First-principles data

Crystal & Space group & Case & Theory & Remark & Result & observed \\
\hline
Ge, doped with 10^20 cm⁻³ Ga, grown at 700 °C & - & - & VASP (PBEsol with hybrid band edges) & - & log10 p (cm^-3) 20.00; log10 of the compensating charge density in cm⁻³ 12.42; log10 concentration at the solubility limit (at./cm³) 20.49 & - \\
Ta$_{2}$NbBi & I4/mmm, No. 139 & - & r2SCAN+rVV10 & - & theoretical density 12.68 g/cm^3; energy above the convex hull of competing phases 17 meV atom⁻¹; E$_{coh}$ per atom 6.51 eV per atom; electronic DOS g(E$_{F}$) 0.82 per eV per atom & - \\
Ba3AuN (100) & Pm-3m & - & r2SCAN+rVV10 & perhaps lowered by a distortion & surface energy γ 0.3 J/m² & - \\
LaThAl$_{3}$ & Cmcm, No. 63 & - & r2SCAN & - & heat of formation -0.4 eV per atom & - \\
Zn2P2S6 & C2/m & - & rev-vdW-DF2 & - & volume 20 Å3/atom & - \\
CdTe, doped with 10^17.6 cm⁻³ As, grown at 500 °C with anion share 0.1 & - & - & VASP (PBEsol with hybrid band edges) & - & log10 p (cm^-3) 16.61; acceptor energy level 0.0729 eV; log10 concentration at the solubility limit (at./cm³) 17.88; supersaturation expressed as a chemical potential difference -0.0665 eV & - \\
RePt & Pmma & (011) surface & PBE & - & surface energy γ 2.3 J/m² & - \\
Sr$_{4}$Ca$_{2}$Se$_{3}$Cl$_{6}$ & C2/m, No. 12 & - & r2SCAN+rVV10 & - & volume 29 Å3/atom & - \\
dielectric stack of 2.5 nm HfO$_{2}$ over 0.4 nm SiO$_{2}$ topped with NbN and containing 3 capping-plane scandium and 2 oxygen-plane nitrogen atoms & - & - & Tsu-Esaki tunnelling with the PBEsol/HSE06 barrier and PBEsol band mass & - & log10(J$_{G}$) -7.09 A/cm² & - \\
BaPt3 & R-3m & (0001) surface & r2SCAN & - & surface energy γ 0.9 J/m² & - \\
InSnF$_{3}$ & R-3, No. 148 & - & r2SCAN & - & electron density-of-states effective mass 2.05 m0; smallest principal value of the conduction-band effective mass tensor 0.93 m0; heaviest principal electron mass 0.96 m0; energy separation to the next conduction band at the CBM 0.81 eV; hole density-of-states effective mass 4.91 m0; minimum eigenvalue of the hole effective-mass tensor 2.44 m0 & - \\
Si$_{7}$P$_{6}$S$_{2}$ & P2/m, No. 10 & - & r2SCAN & - & heat of formation -0.3 eV per atom & - \\
RaAl$_{4}$ & I4/mmm, No. 139 & interstitial hydrogen atom ($\mathrm{H_{i}}$) & r2SCAN & - & binding energy for single-H insertion -0.19 eV; volume change on inserting one H atom 4.9 Å^3; H-induced change in net cell magnetic moment (one atom added) 0.00 Bohr magnetons & - \\
BaMg2Sb2 & Pnma & - & r2SCAN & - & calculated E$_{gap}$ 1.1 eV & - \\
SnS, doped with 10^19.25 cm⁻³ Tl, grown at 250 °C with anion share 1 & - & - & our DFT code (r2SCAN) & an upper limit & log10 of the compensating charge density in cm⁻³ 12 & - \\
xenotime-type scandium phosphate & - & - & DD-r2SCANH & - & minimum direct energy gap less the fundamental gap with the dielectric-dependent hybrid DD-r²SCANH 0.29 eV & - \\
magnesium-doped CuScO$_{2}$ with a dopant concentration of 10^17.41 cm⁻³, annealed at 490 °C after growth at 490 °C, an anion share of 0.42, a copper share of 0 and a hydrogen partial pressure of 10^0 bar & - & - & VASP (PBEsol) & hydrogen from H2 or its compound with the anion, whichever gives it the lower chemical potential & acceptor energy level 0.256 eV & - \\
Zn$_{3}$WCl$_{12}$(0001) surface & P-31m, No. 162 & - & DD-RSH-CAM, with the vacuum from r2SCAN+rVV10 & - & IP (DD-RSH-CAM) 9.32 eV; EA (DD-RSH-CAM) 5.49 eV & - \\
NaVF$_{6}$ & R-3, No. 148 & - & r2SCAN & - & volume 14 Å3/atom & - \\
YRhSb(1 1 0) surface & F-43m, No. 216 & - & r2SCAN & - & surface energy γ 1.1 J/m² & - \\
LiBi$_{2}$Te$_{4}$ & R-3m, No. 166 & - & r2SCAN & - & theoretical density 6.91 g/cm^3; energy above the convex hull of competing phases 78 meV atom⁻¹; E$_{coh}$ per atom 2.55 eV per atom; electronic DOS g(E$_{F}$) 0.66 per eV per atom & - \\
SrO2 & Immm & - & r2SCAN & - & calculated E$_{gap}$ 2.7 eV & - \\
ZrCuAs2 & P4/nmm & - & PBE & - & heat of formation -0.6 eV per atom & - \\
Mg5SiAs2 & R-3m & - & r2SCAN & - & calculated E$_{gap}$ 1.0 eV & - \\
Sr2PtH2 & P-3m1 & - & r2SCAN & - & theoretical density 5.74 g/cm^3; E$_{coh}$ per atom 3.42 eV per atom & - \\
BO$_{2}$-terminated Ir/BaZrO$_{3}$ interface at −2% strain with Sr and Ti in the interfacial region of the oxide & - & - & our DFT code (PBE) & - & equivalent dead-layer thickness 0.306 Å of SiO₂; work of separation (WoS) 2.72 J/m² & - \\
zinc-blende gallium phosphide & F-43m, No. 216 & - & optB86b-vdW & - & magnetization M 0.0 μ_B/atom & - \\
montroydite (HgO) & Pnma & - & r2SCAN+rVV10 & - & volume 16 Å3/atom & volume 16.07 Å³/atom (diffraction) \\
PdSO4 & C2/c & - & HSE06 & - & calculated direct gap E$_{g}$^dir 3.16 eV & - \\
+2%-strained HO–Si(NH)–S–Si–Cl dimer structure & - & - & Quantum ESPRESSO (PBE, equivalent core) & - & N 1s XPS peak shift -1.33 eV; Si 2p chemical shift for the right-hand atom 1.16 eV & - \\
HfSeS & P2$_{1}$/m, No. 11 & - & r2SCAN+rVV10 & - & heat of formation -1.7 eV per atom & - \\
platinum diphosphide (PtP$_{2}$) & Pnnm, No. 58 & (1 0 1) slab & r2SCAN & - & work function Φ 5.3 eV & - \\